PBE+D3(BJ) run on MoTe2 in P21/m finished: formation energy from the elements = -0.25 eV atom⁻¹; vs experiment: formation enthalpy = -84 kJ/mol, or -0.2902 eV/atom (powder, 298.15 K, quoted from O'Hare and Hope)
PBEsol run on TiO2, thin (110)-oriented layer, about 12 Å thick finished: CBM depth below vacuum = 4.54 eV